Simulation summary

Mo₃WS₈ [Imm2, orthorhombic] by PBE+D3(BJ) (remark: doubtful) → electron effective mass m* 0.58 m_0
Zn₂CdMgS₄ [P3m1, trigonal] by LDA → electron effective mass m* 0.18 m_0
Ge₅Se₂Te₃ [R3̄m, rhombohedral], pressurized to 1 GPa by HSE06 → computed min. direct gap 0.474 eV
ZnS [P6₃mc, hexagonal], +1.6% (0001) biaxial strain by r2SCAN → lattice parameter a 3.871 Å, lattice parameter c 49.32 Å, theoretical density 4.045 g/cm³, mean NN distance 2.337 Å, shortest Zn–X distance (X in the first shell) 2.337 Å, d_max from Zn to its first coordination shell 2.358 Å; vs measured: unstrained ZnS (16-layer polytype, P63mc): a = 3.82, c = 50.08 Å (diffraction); unstrained ZnS (wurtzite, P63mc): density 4.03 g/cm³
MoHf₃N₂ [Amm2, orthorhombic], +1.2% axial strain in the [001] direction by PBEsol → volume per atom 14.4 Å³/atom
OsRh3B8 [Amm2] by r2SCAN → D(E) averaged from about 0.4 eV below to about 0.4 eV above E_F 0.388 states/eV per atom
Ir by r2SCAN+rVV10 → volume per atom 14.2 Å³/atom; vs measured: volume 14.15 Å³/atom (diffraction)
MnCu2SiO5 [P4/nmm] by PBE+U → volume per atom 11.0 Å³/atom